DFT results

We ran DFT (r2SCAN) on a (110) slab of full-Heusler LiPd2Ge (film 4.2 angstroms in thickness) and found that its work function φ is 4.02 eV.
We ran DFT (PBEsol) on a two-dimensional structure of ordered Ta0.75Nb0.25S2 and found that its work function φ is 6.02 eV.
We ran DFT (PBE) on the (11-20) surface of EuAl2Si2 (space group P-3m1) (8.4 Å film) (remark: doubtful) and found that its work function φ is 3.56 eV.
When a (010) slab of TiW (space group Cmmm, orthorhombic) (film 9.0 angstroms in thickness) is calculated with DFT (r2SCAN), the work function φ is 4.70 eV.
When a (100) slab of γ-phosphorus(V) nitride (film 3.9 angstroms in thickness) is calculated with DFT (PBEsol), the work function φ is 5.02 eV.
When a (100) slab of orthorhombic nickel monogermanide (space group Pnma, orthorhombic) (film 8.1 angstroms in thickness) is calculated with DFT (PBE), the work function φ is 4.61 eV.
We ran DFT (PBE) on a (110) slab of CoNiGeSi (space group P4mm, tetragonal) (film 6.6 angstroms in thickness) and found that its work function φ is 4.66 eV.
We ran DFT (PBEsol) on the (100) surface of NbWO4 (space group P-421m) (7.4 Å film) and found that its work function φ is 4.86 eV.
We ran DFT (PBEsol) on the (001) surface of B20 MnSi (space group P213) (4.5 Å film) and found that its work function φ is 4.31 eV.
We ran DFT (PBEsol) on the (001) surface of PtSn4 (space group Ccce) (9.6 Å film) and found that its work function φ is 4.38 eV. As measured, PtSn4 (orthorhombic PtSn4, Ccce) has a work function of 4.7 eV (film, (010) face, photoemission secondary electron cut-off).
We ran rev-vdW-DF2 on a (100) slab of TaNiSi2 (space group Pmn21, orthorhombic) (film 4.1 angstroms in thickness) and found that its work function φ is 4.58 eV.
We ran DFT (PBE) on a (10-10) slab of tungsten mononitride (space group P63mc, hexagonal) (film 10.0 angstroms in thickness) and found that its work function φ is 4.98 eV. In experiments on WN (phase not stated), the work function is 5 eV (capacitor top electrode material).